ZnCd3Se2Te2 (Amm2) | RS-DDH | theoretical smallest direct gap: 1.374 eV
SnO2 (tin oxide) (Pbca), biaxial ε∥ = +1.5%, (001) plane | CAM-B3LYP (remark: doubtful: this method may have relaxed the cell to another structure than the given one) | theoretical smallest direct gap: 5.327 eV [experiment: SnO2 (P42/mnm): band gap 3.6 eV (n-type)]
LaNbS4 (lanthanum niobium sulfide) (I41/a) | hybrid DFT (HSE06) | theoretical smallest direct gap: 2.132 eV
BaS3 (barium sulfide) (P-421m), biaxial ε∥ = +1%, (001) plane | revPBE0 | theoretical smallest direct gap: 3.291 eV [experiment: BaS3 (P-421m): optical gap 2.6 eV (give or take 0.1, at room temperature, from a Tauc plot of transmittance, on a polycrystalline film)]
In2Al2PAs3 (P-4m2), (110)-plane biaxial strain: +2%, cell clamped out of plane | hybrid DFT (HSE06) | theoretical smallest direct gap: 1.338 eV | energy relative to the unstrained cell: 9.278 meV/atom | mean in-plane stress, positive in tension: 2.862 GPa
Be2Hg4TeSe5 (Cm), biaxial ε∥ = -1.5%, (001) plane | PBE0 | theoretical smallest direct gap: 1.713 eV
Pb2CdSTe2 (P-3m1) | hybrid DFT (HSE06) | theoretical smallest direct gap: 1.262 eV
K2HfCl2I4 (C2/m), +2.4% uniaxial strain along [001], other dimensions held | RS-DDH | theoretical smallest direct gap: 4.127 eV
TaGaSeCl4 (C2), under uniaxial strain of -1% in the [100] direction | M05-2X | theoretical smallest direct gap: 4.958 eV
CuGePS (R3m) | HSEsol | theoretical smallest direct gap: 0.759 eV
CsRb2Au3Bi2 (R-3m) | HISS+SOC | theoretical smallest direct gap: 1.703 eV
Cd2ZnSSe2 (P3m1) | WC | theoretical smallest direct gap: 0.599 eV
MgGa2Se4 (magnesium gallium selenide) (Fd-3m) | r2SCAN0 | theoretical smallest direct gap: 2.466 eV [experiment: MgGa2Se4 (defect chalcopyrite-like, tetragonal, I-4): band gap 2.96 eV (powder, 300 K, UV-Vis-NIR diffuse reflectance)]
BaInGeH (P3m1) | hybrid DFT (HSE06) | theoretical smallest direct gap: 0.798 eV
KNa2Au3P2 (potassium sodium gold phosphide) (R-3m), shear strain of +1.5% between the [1-100] and [0001] directions | DSH | theoretical smallest direct gap: 1.495 eV
In4Ga3AlP8 (indium gallium aluminum phosphide) (P-4m2) | GW (G0W0@HSE06) | theoretical smallest direct gap: 2.166 eV